DFT results

| Compound | Space group | System | Method | Remark | Result | lab value |
|---|---|---|---|---|---|---|
| AgCuGaInSe4 | I-4, No. 82 | - | r2SCAN | - | calculated widest gap near the Fermi level 0.318 eV; calculated gap between filled and empty levels 0.318 eV | - |
| Mg2N4SiSn | I-42m, No. 121 | substitutional Ge impurity at the Si site, 1 in 5 | PBEsol | - | calculated widest gap near the Fermi level 1.263 eV; calculated gap between filled and empty levels 1.263 eV | - |
| AgAsCaO4 | I-4, No. 82 | substitutional K impurity at the Ca site, 1 in 4 | PBEsol | - | calculated widest gap near the Fermi level 1.520 eV; calculated gap between filled and empty levels 0.023 eV | - |
| AsMgPSn | I212121, No. 24 | substitutional Ga impurity at the Sn site, 1 in 8 | HSE06 | - | calculated widest gap near the Fermi level 1.689 eV; calculated gap between filled and empty levels 0.000 eV | - |
| MgTe5Zn4 | I-4m2, No. 119 | substitutional Cd impurity at the Zn site (site 1 of 2), 1 in 12 | HSE06 | - | calculated widest gap near the Fermi level 2.270 eV; calculated gap between filled and empty levels 2.270 eV | - |
| TeSe2 | - | Ga substituting for Te in a sheet, 1 in 16 | HSE06 | - | calculated widest gap near the Fermi level 0.955 eV; calculated gap between filled and empty levels 0.000 eV | - |
| C33O2Si35 | P3, No. 143 | far pair | PBEsol | doubtful: the cell isn't fully relaxed | calculated widest gap near the Fermi level 1.525 eV; calculated gap between filled and empty levels 0.000 eV | - |
| Li2BaTiO4 | I-42m | neutral Ti vacancy, 32-atom cell | DD-r2SCANH | doubtful | calculated widest gap near the Fermi level 4.170 eV | - |
| Ga4Al2P3Sb3 | Pm | neutral Al-on-Ga antisite (next to 3 P and 1 Sb), 24-atom cell | HSE06 | - | calculated widest gap near the Fermi level 0.593 eV; calculated gap between filled and empty levels 0.593 eV | - |
| Ba4SSe3 | Pmmm | Te substituting for Se (site 1 of 2), 16.7% Te | HSE06 | - | calculated widest gap near the Fermi level 2.699 eV; calculated gap between filled and empty levels 2.699 eV | - |
| H2MnPCO6 | C2/m | As substituting for P, 1 in 4 | PBEsol | - | calculated widest gap near the Fermi level 1.381 eV; calculated gap between filled and empty levels 1.381 eV | - |
| tantalum pentoxide (Ta2O5) | Cmmm, No. 65 | - | HSE06 | - | calculated widest gap near the Fermi level 3.660 eV; calculated gap between filled and empty levels 3.660 eV | Ta2O5 (Amm2): band gap = 4.0 eV (powder, diffuse reflectance) |